{"formula": "tetragonal Al1 Ga1 Ni1 Ru1", "sg": "#99", "xc": "DFT-LDA", "density of electronic states g(E) within roughly 0.2 eV on either side of the Fermi level [states/eV per atom]": 0.343, "mean Fermi speed [10⁵ m/s]": 5.399}
{"formula": "tetragonal O6 Pb2 Ta1 Y1", "sg": "#123", "case": "at 12 GPa", "xc": "DFT (PBE)", "lattice constant a [Å]": 4.120, "c [Å]": 8.228, "mass per unit volume [g/cm^3]": 9.276, "⟨d_NN⟩ [Å]": 2.160, "smallest first-neighbour distance of tantalum [Å]": 1.919, "maximum distance from Ta to its first-shell neighbors [Å]": 2.060}
{"formula": "WMoN2", "sg": "P3m1", "case": "at 6 GPa", "xc": "PET-MAD-S 1.6 (machine-learned potential)", "average volume per atom [Å³ per atom]": 9.9}
{"formula": "tetragonal C2 Nb1 W1", "sg": "#123", "xc": "DFT (PBE)", "remark": "doubtful: it includes the strain energy of another functional's geometry", "ΔE_f [eV/atom]": -0.20}
{"formula": "trigonal Al2 C2 Nb3 Ti1", "sg": "#164", "case": "+1% biaxial strain in the (0001) plane", "xc": "DFT (PBE)", "average volume per atom [Å³ per atom]": 14.6}
{"formula": "orthorhombic Cr1 F4 Mg1", "sg": "#65", "xc": "DFT (PBE)", "remark": "doubtful", "ΔE_f [eV/atom]": -2.89}
{"formula": "LiIn2", "sg": "P-3m1", "xc": "DFT (r2SCAN)", "remark": "doubtful", "density of electronic states g(E) within roughly 0.2 eV on either side of the Fermi level [states/eV per atom]": 0.273}
{"formula": "In5Al2P2As5", "sg": "R3m", "case": "+1% uniaxial strain along [0001]", "xc": "DFT (PBEsol)", "average volume per atom [Å³ per atom]": 26.0}
{"formula": "tetragonal Mg1 O6 Sr2 W1", "sg": "#87", "case": "+1% biaxial strain in the (001) plane", "xc": "DFT (r2SCAN)", "remark": "without LO-TO splitting", "highest phonon wavenumber at q = 0 (without LO–TO splitting) [cm⁻¹]": 847, "experiment": "unstrained Mg1 O6 Sr2 W1 (I4/m): highest zone-centre phonon 857 cm⁻¹ (powder, Raman)"}
{"formula": "zinc-blende AlAs", "sg": "F-43m", "xc": "DFT (PBE)", "average volume per atom [Å³ per atom]": 23.5, "experiment": "volume 22.67 Å³/atom (diffraction)"}
{"formula": "monoclinic Cr1 Mo1 N6 Ti4", "sg": "#12", "case": "+3.6% uniaxial strain along [100], other dimensions held", "xc": "DFT (PBEsol)", "density of electronic states g(E) within roughly 0.4 eV on either side of the Fermi level [states/eV per atom]": 0.471, "degree of spin polarisation around E_F [%]": 6.24, "highest spin magnetic moment among all atomic sites [μ_B]": 1.937, "energy relative to the unstrained structure [meV per atom]": 17.82, "uniaxial normal stress (compression negative) [GPa]": 16.30}
{"formula": "cubic Ba2 O6 Pb1 Zr1", "sg": "#225", "case": "-3% biaxial strain in the (001) plane", "xc": "PBE+rVV10L", "electron effective mass m* [m_e]": 0.37}
{"formula": "orthorhombic K1 O6 Sc1 Zr2", "sg": "#38", "case": "on the lattice of KScTi2O6", "xc": "DFT (r2SCAN)", "⟨d_NN⟩ [Å]": 2.002, "average of the 6 shortest interatomic distances from the Zr site [Å]": 1.989}
{"formula": "monoclinic Cu6 S5 Se1", "sg": "#8", "case": "-2.4% biaxial strain in the (010) plane, other dimensions held", "xc": "DFT (PBEsol)", "density of electronic states g(E) within roughly 0.4 eV on either side of the Fermi level [states/eV per atom]": 0.336, "energy relative to the unstrained structure [meV per atom]": 14.97}
{"formula": "CoCuSnBi", "sg": "P3m1", "case": "on the lattice of AuCuSnBi", "xc": "DFT (PBE)", "total magnetic moment per atom [μ_B/atom]": 0.14}
{"formula": "rhombohedral Mo3 Ta1", "sg": "#166", "xc": "DFT (PBEsol)", "density of electronic states g(E) within roughly 0.2 eV on either side of the Fermi level [states/eV per atom]": 0.455, "mean Fermi speed [10⁵ m/s]": 7.539}
{"formula": "orthorhombic Hf3 O8 Sn1", "sg": "#38", "xc": "DFT (PBE)", "hole eff. mass (directional harmonic avg.) [m_e]": 1.491}
{"formula": "TaNbN2", "sg": "P-6m2", "xc": "RPBE", "average volume per atom [Å³ per atom]": 11.1}
{"formula": "rhombohedral Mo2 N5 Si2 V1", "sg": "#160", "case": "-0.75% uniaxial strain along [0001]", "xc": "DFT (PBEsol)", "average volume per atom [Å³ per atom]": 8.7}
{"formula": "tetragonal Lu1 Os2 Si2", "sg": "#139", "case": "+3% biaxial strain in the (100) plane", "xc": "DFT (r2SCAN)", "c [Å]": 9.753, "mass per unit volume [g/cm^3]": 12.02, "⟨d_NN⟩ [Å]": 2.524, "smallest first-neighbour distance of silicon [Å]": 2.373, "maximum distance from Si to its first-shell neighbors [Å]": 2.504, "ε_zz (z normal to the (100) plane) [%]": -2.513, "experiment": "unstrained Lu1 Os2 Si2 (I4/mmm): a = 4.12, c = 9.573 Å"}
{"formula": "Sn3SiO8", "sg": "Cmmm", "case": "at 5 GPa", "xc": "DFT-LDA", "hole eff. mass (directional harmonic avg.) [m_e]": 1.522}
{"formula": "InGaAl4N6", "sg": "Cm", "case": "-0.8% biaxial strain in the (100) plane", "xc": "PET-OMAD-S+D3(BJ) (machine-learned potential)", "energy relative to the unstrained structure [meV per atom]": 1.434, "⟨σ_∥⟩ (tension positive) [GPa]": -2.621}
{"formula": "orthorhombic Al1 Mo3 Nb1 Ta1", "sg": "#35", "xc": "PET-OMat-S (machine-learned potential)", "bulk modulus [GPa]": 196}
{"formula": "hcp Cd", "case": "+0.75% uniaxial strain along [11-20]", "xc": "DFT (PBEsol)", "c [Å]": 5.279, "mass per unit volume [g/cm^3]": 8.963, "⟨d_NN⟩ [Å]": 3.010, "smallest first-neighbour distance of cadmium [Å]": 3.010, "maximum distance from Cd to its first-shell neighbors [Å]": 3.170, "average Poisson strain [%]": -0.250, "experiment": "unstrained Cd (hcp, P63/mmc): a = 2.979, c = 5.616 Å (293 K); unstrained Cd (hexagonal, P63/mmc): density 8.65 g/cm³ (298 K)"}